Calculated properties

compound	symmetry	system	method	remark	result	observed
L10 NiFe	P4/mmm, #123	biaxial ε$_∥$ = -1%, (001) plane	r²SCAN	-	DOS near E$_F$ (about ±0.2 eV) 0.570 states/eV per atom; mean magnitude of the group velocity on the Fermi surface 5.473 10⁵ m/s; spin polarisation of the electronic states near the Fermi level -55.41 %; maximum local spin moment 2.894 μB; E$_{strain}$ 2.072 meV/atom; average of the two in-plane principal stresses (tension taken as positive) -3.114 GPa	unstrained Fe0.5Ni0.5 (alloy, Fm-3m): ordered moment 2.54 μB (single crystal, for Fe, 300 K, disordered, neutron scattering)
ordered Zr$_{0.2}$Ti$_{0.8}$N	R-3m, #166	-	GFN1-xTB (tight binding)	-	frequency of the lowest Γ-point optical mode (negative values denote imaginary frequencies) 98.08 cm⁻¹	-
Mo1 Re1 S3 Se1	P-6m2, #187	biaxial ε$_∥$ = +3%, (0001) plane	r2SCAN+rVV10	-	DOS near E$_F$ (about ±0.4 eV) 0.486 states/eV per atom	-
Ca2CrMoO8	I-4m2	-	LDA	doubtful: it includes the strain energy of another functional's geometry	formation energy -2.73 eV per atom	-
Ba3 O9 Ti2 Zr1	Cmmm, #65	-	revTPSS	-	theoretical direct band gap 2.263 eV	-
Br1 Cu1	Fm-3m, #225	-	GGA-PBEsol	doubtful: the gap is so narrow that the bands may be crossed or inverted	theoretical direct band gap 1.392 eV	Br1 Cu1 (zincblende, F-43m): band gap 3.1 eV (low-temperature data where available)
galena (PbS)	-	NaCl-type starting structure	MACE-MPA-0 (machine-learned potential)	-	mean atomic volume 27.3 Å³ per atom	volume 25.91 Å³/atom (150 K, diffraction)
InGaAsSb	Pmm2	+1.2% biaxial strain in the (001) plane	GGA-PBE	-	E$_{strain}$ 1.801 meV/atom; average of the two in-plane principal stresses (tension taken as positive) 0.823 GPa	-
PbBiFeTiO6	Imm2	+1% biaxial strain in the (001) plane	GGA-PBEsol	doubtful	harmonic average of the effective mass of holes over crystal directions 1.845 m0	-
Ge1 Mg3 O4	Cm, #8	-	rev-vdW-DF2	-	mean atomic volume 10.9 Å³ per atom	-
Al1 Ta1	P-6m2, #187	-	GGA-PBE	-	mean atomic volume 17.3 Å³ per atom	-
Co2 Cu1 O2 S2	Imma, #74	uniaxial strain ε = -0.5% along [001]	SevenNet-0 (machine-learned potential)	doubtful: it relaxed to a cell whose proportions differ from the given one's by over 8%	mean atomic volume 11.2 Å³ per atom	-